DFT results

Formula, Symmetry, System, experimental value, Theory, Result
AuSn2, R-3m, -, "AuSn2 (Pbca): density = 10.168 g/cm³ (296.9 K, specific gravity of alloy at this composition)", r2SCAN, a-axis lattice constant 4.657 Å; c-axis length 12.13 Å; ρ_calc 9.503 g/cm3; mean nearest-neighbor separation 2.896 Å
Bi2ScSbS6, P1, uniaxially strained by -1.2% along [001], -, r2SCAN, a-axis lattice constant 8.125 Å; b-axis lattice constant 8.153 Å; c-axis length 8.054 Å; ρ_calc 4.898 g/cm3; mean nearest-neighbor separation 2.552 Å; distance from sulfur to the closest atom in its first coordination shell 2.457 Å
GeSiC2, P-4m2, at p = 2 GPa, -, r2SCAN, a-axis lattice constant 3.147 Å; c-axis length 4.443 Å; ρ_calc 4.708 g/cm3; mean nearest-neighbor separation 1.909 Å; distance from silicon to the closest atom in its first coordination shell 1.891 Å; maximum first-shell Si–neighbour separation r_max 1.891 Å
PdSrSb, Cmcm, -, -, r2SCAN, a-axis lattice constant 4.534 Å; b-axis lattice constant 7.823 Å; c-axis length 9.290 Å; ρ_calc 6.366 g/cm3; mean nearest-neighbor separation 2.904 Å; mean interatomic distance between antimony and its 3 nearest neighbouring atoms 2.613 Å
TaLi3S4, P-43m, -, -, PBEsol, a-axis lattice constant 6.021 Å; ρ_calc 2.511 g/cm3; mean nearest-neighbor separation 2.360 Å
CsRbI2, P-6m2, -, -, r2SCAN, a-axis lattice constant 5.194 Å; c-axis length 9.351 Å; ρ_calc 3.589 g/cm3; mean nearest-neighbor separation 3.773 Å; mean interatomic distance between iodine and its 6 nearest neighbouring atoms 3.803 Å
ZnCd4SeTe4, I-4m2, (001) in-plane biaxial strain of -2.25%, -, HSE06, a-axis lattice constant 4.416 Å; c-axis length 32.95 Å; ρ_calc 5.708 g/cm3; mean nearest-neighbor separation 2.728 Å; distance from cadmium to the closest atom in its first coordination shell 2.677 Å; maximum first-shell Cd–neighbour separation r_max 2.816 Å
Sn2ZrS2Se4, C2/m, at p = 2 GPa, -, r2SCAN+D3(BJ), a-axis lattice constant 13.67 Å; b-axis lattice constant 3.726 Å; c-axis length 8.622 Å; ρ_calc 5.501 g/cm3; mean nearest-neighbor separation 2.625 Å; distance from zirconium to the closest atom in its first coordination shell 2.678 Å
SiSe2, Ibam, at p = 2 GPa, "SiSe2 (Ibam): a = 6.003 Å (quoted from Pearson's Handbook, on the paper's own axes); SiSe2 (Ibam) at ambient pressure: density = 3.65 g/cm³", HSE06+D3, a-axis lattice constant 5.637 Å; b-axis lattice constant 9.490 Å; c-axis length 5.765 Å; ρ_calc 4.006 g/cm3; mean nearest-neighbor separation 2.265 Å; distance from selenium to the closest atom in its first coordination shell 2.265 Å
TiMnTe4, P-3m1, at 1 GPa, -, r2SCAN+rVV10, a-axis lattice constant 3.813 Å; c-axis length 12.51 Å; ρ_calc 6.464 g/cm3; mean nearest-neighbor separation 2.722 Å; distance from tellurium to the closest atom in its first coordination shell 2.680 Å; maximum first-shell Te–neighbour separation r_max 2.764 Å
AlBiO3, P4mm, -, "AlBiO3 (perovskite, R3c): density = 8.201 g/cm³ (from unit-cell volume)", r2SCAN, a-axis lattice constant 3.624 Å; c-axis length 4.497 Å; ρ_calc 7.984 g/cm3; mean nearest-neighbor separation 1.925 Å; mean interatomic distance between bismuth and its 4 nearest neighbouring atoms 2.322 Å
NaNO2, Imm2, at 5 GPa, "NaNO2 (Imm2): a = 3.518, b = 5.382, c = 5.535 Å (120 K, on the paper's own axes); NaNO2 (Imm2) at ambient pressure: density = 2.168 g/cm³ (given as specific gravity)", PBEsol, a-axis lattice constant 3.247 Å; b-axis lattice constant 5.345 Å; c-axis length 5.315 Å; ρ_calc 2.484 g/cm3; mean nearest-neighbor separation 1.533 Å; distance from oxygen to the closest atom in its first coordination shell 1.264 Å